When orthorhombic Au (space group Cmmm, no. 65) is calculated with r2SCAN+rVV10, the volume is 18.7 Å³ per atom. In the lab, Au (Fm-3m) shows a volume of 16.96 Å³/atom (diffraction).